orthorhombic Nb4Pd in Fmmm, no. 69 by PET-OMAD-S (machine-learned potential) → average volume per atom 17 Å^3/atom
cubic ZnO2 in Pa-3, no. 205, (001) biaxial strain, ε = -4.5% by DFT-PBEsol → average volume per atom 9 Å^3/atom
cubic Ba2Ge in Fm-3m, no. 225 by DFT-r2SCAN → average volume per atom 43 Å^3/atom [lab value: Ba2Ge (Pnma): volume 38.42 Å³/atom (diffraction)]
In2Ga3As4Sb in R3m, -2% biaxial strain in the (0001) plane by DFT-PBEsol → average volume per atom 25 Å^3/atom
orthorhombic ordered Ta3Te1.5S0.5 in Amm2, no. 38, uniaxially strained by -2% along [010] by rVV10 → average volume per atom 22 Å^3/atom
Zr2PdSi2 in Immm by DFT-r2SCAN → average volume per atom 17 Å^3/atom
hexagonal LaAgSb in P6_3/mmc, no. 194 by DFT-HSE06 → average volume per atom 27 Å^3/atom
trigonal Pb2P2Te5 in P-3m1, no. 164 by rVV10 → average volume per atom 31 Å^3/atom
rock-salt InAs in Fm-3m, +1% biaxial strain in the (001) plane by DFT-r2SCAN → average volume per atom 23 Å^3/atom [lab value: unstrained InAs (F-43m): volume 27.79 Å³/atom (diffraction)]
Pt2CuAs in Fm-3m by HISS+SOC → average volume per atom 14 Å^3/atom
trigonal Te4As3PI4 in P3m1, no. 156 by rVV10 → average volume per atom 32 Å^3/atom
cubic RuCu2Al in F-43m, no. 216 by PET-OMat-S (machine-learned potential) → average volume per atom 13 Å^3/atom
L12 TaAl3 by PET-OMAD-S (machine-learned potential) → average volume per atom 16 Å^3/atom [lab value: TaAl3 (I4/mmm): volume 15.75 Å³/atom (293 K, diffraction)]
cubic RhPtAs in F-43m, no. 216 by DFT-PBEsol → average volume per atom 16 Å^3/atom
monoclinic Ga2AlAsSe3 in Cm, no. 8 by MS2 → average volume per atom 25 Å^3/atom
HfPtGa in P63/mmc by HISS+SOC (remark: doubtful: it relaxed to a cell whose proportions differ from the given one's by over 8%) → average volume per atom 17 Å^3/atom